| compound | symmetry | system | experiment | theory | remark | calculated electronic band gap [eV] |
|---|---|---|---|---|---|---|
| Zr$_4$WGe$_3$ | I4/mcm | - | - | hybrid DFT (HSE06) | - | 0.00 |
| GeH$_4$ | C2/c | - | - | evGW0@PBEsol | - | 2.88 |
| AuCoS$_2$ | C2/c | - | - | PBEsol+DMFT | - | 0.00 |
| PbGe$_3$ | P$\bar{4}$m2 | - | - | hybrid DFT (HSE06) | - | 0.00 |
| ZrSeS$_4$ | P2/m | - | - | HSE06+D3 | - | 1.41 |
| CdSnZn2Te4 | C2 | - | - | MN15 | - | 1.93 |
| β-berlinite (AlPO$_4$) | - | - | AlPO4 (phase not stated): optical gap 8.1 eV | hybrid DFT (HSE06) | - | 7.46 |
| CuIrSnSe$_4$ | Imma | - | - | PBE0 | - | 1.60 |
| In$_3$Al$_2$N$_4$Sb | R3m | under 3 GPa | - | rSCAN | - | 0.00 |
| SrMg2Ag4 | I4/mmm | - | - | r2SCAN+D3(BJ) | - | 0.00 |
| Sc3Pd2In4 | P-6 | - | - | AM05 | - | 0.00 |
| YAu4Cu2 | I4/mmm | - | - | DFT (PBEsol) | - | 0.00 |
| Ge$_3$AsO$_4$F$_3$ | P1 | - | - | evGW@r2SCAN | - | 7.06 |
| Sr$_2$SnTe$_3$ | P$\bar{3}$m1 | using the Ca$_2$SnTe$_3$ cell parameters | - | hybrid DFT (HSE06) | - | 1.77 |
| TaNb11 | Immm | +1% biaxial strain in the (010) plane, other dimensions held | - | DFT (PBEsol) | - | 0.00 |
| B$_2$AsBi | R3m | +2% uniaxial deformation along [11$\bar{2}$0], cell otherwise fixed | - | hybrid DFT (HSE06) | - | 0.63 |
| Sb$_4$Te$_3$ | R$\bar{3}$m | -4.5% uniaxial deformation along [11$\bar{2}$0], cell otherwise fixed | - | DFT-LDA | - | 0.00 |
| NbCo$_3$ | Fm$\bar{3}$m | using the NbCu$_3$ cell parameters | - | hybrid DFT (HSE06) | - | 0.00 |
| Ca4Sb2S | I-42d | -0.5% biaxial strain in the (001) plane | - | DFT (PBEsol) | - | 0.97 |
| LiLaTi$_2$O$_6$ | R3 | - | - | r2SCAN+rVV10 | - | 3.12 |
| LaAg$_2$AlPb | I4$_1$/amd | - | - | DFT (r2SCAN) | - | 0.00 |
| U3O8 | P-62m | started as P-62m | U3O8 (Amm2): band gap 1.89 eV (film, UV-vis spectroscopy) | DFT (r2SCAN) | doubtful | 0.00 |
| Nb2RuMo | P4/mmm | - | - | hybrid DFT (HSE06) | - | 0.00 |
| In$_3$Al$_2$BP$_6$ | P3m1 | under 3 GPa | - | r2SCAN+D3(BJ) | doubtful: the gap is so narrow that the bands may be crossed or inverted | 0.11 |